Simulation summary

AuInSe2, 2D sheet by LDA → calculated VBM–CBM gap 0.00 eV
PtSSe, 2D sheet by PBE (remark: doubtful) → VBM depth below vacuum 6.34 eV
HfZrS2TeSe (P3m1), 4 + 4 superlattice by optB88-vdW → near-Fermi-level density of states (DOS, window half-width ≈ 0.4 eV) 0.171 states/eV per atom
CdBr2, 2D sheet, two monolayers in the same orientation, bromine above cadmium by r²SCAN+D3(BJ) → a-axis length 3.988 Å, avg. NN distance rNN 2.785 Å, thickness d from the bottommost to the topmost atom 9.474 Å, interlayer separation d (center to center) 6.337 Å
NbS2, 2D sheet by rVV10 → a-axis length 3.415 Å, avg. NN distance rNN 2.505 Å, thickness d from the bottommost to the topmost atom 3.090 Å
SnS2, sheet, two layers, parallel, S over S by PBEsol+D3 → VBM depth below vacuum 6.82 eV
MoSe2, 2D sheet, bilayer, 180° twist, Se above a hollow site by PBE+D3(BJ) → VBM depth below vacuum 5.06 eV
4H-Au (P6_3/mmc) by CHGNet 0.3.0 (machine-learned potential) → atomic volume 18.1 Å³/atom; vs experimental value: Au (Fm-3m): volume = 16.96 Å³/atom (diffraction)
InTe, sheet, two layers, turned 180°, Te over a hollow by PBE+D3(BJ) → a-axis length 4.305 Å, avg. NN distance rNN 2.816 Å, thickness d from the bottommost to the topmost atom 14.18 Å, interlayer separation d (center to center) 8.594 Å
trigonal BaSrPt2AsP (P-3m1), 2:2 superlattice by PBE → near-Fermi-level density of states (DOS, window half-width ≈ 0.4 eV) 0.552 states/eV per atom
hexagonal ThAg2 (P6/mmm) by r2SCAN → elastic tensor component C33 115.1 GPa, elastic tensor component C44 31.90 GPa, VRH Poisson's ratio 0.319, longitudinal sound velocity vl (polycrystalline) 3.584 km s⁻¹, transverse wave speed cT in a polycrystalline solid 1.848 km s⁻¹, Debye temperature ΘD from the average sound velocity 217.0 K
CdHgSTe (Pmm2) by PET-OMat-S (machine-learned potential) → atomic volume 31.4 Å³/atom